{"compound": "Y2HfP3", "space_group": "#164", "method": "PBEsol", "remark": "without LO-TO splitting", "highest zone-center phonon frequency [cm⁻¹]": 341}
{"compound": "Ba2SrGa2", "space_group": "P-3m1", "method": "HSE06", "remark": "without LO-TO splitting", "highest zone-center phonon frequency [cm⁻¹]": 124}
{"compound": "Ta2Se3", "space_group": "#11", "system": "+2.4% equibiaxial strain in (100)", "method": "PBEsol", "remark": "without LO-TO splitting", "highest zone-center phonon frequency [cm⁻¹]": 274}
{"compound": "YbPt2Si2", "space_group": "#139", "method": "r2SCAN", "remark": "doubtful; without LO-TO splitting", "highest zone-center phonon frequency [cm⁻¹]": 425}
{"compound": "YCr2SiP", "space_group": "#107", "method": "MACE-MPA-0 (machine-learned potential)", "remark": "not the ground state; without LO-TO splitting", "highest zone-center phonon frequency [cm⁻¹]": 318}
{"compound": "TiNbRu3Al", "space_group": "#38", "method": "PBEsol", "remark": "without LO-TO splitting", "highest zone-center phonon frequency [cm⁻¹]": 329}
{"compound": "CaNb2O6", "space_group": "C2/m", "experimental value": "CaNb2O6 (Pbcn): highest zone-centre phonon 904 cm⁻¹ (powder, FT-Raman at room temperature)", "method": "PET-OMAD-S (machine-learned potential)", "remark": "without LO-TO splitting", "highest zone-center phonon frequency [cm⁻¹]": 833}
{"compound": "NaZn2AlS4", "space_group": "#121", "method": "HSE06", "remark": "without LO-TO splitting", "highest zone-center phonon frequency [cm⁻¹]": 445}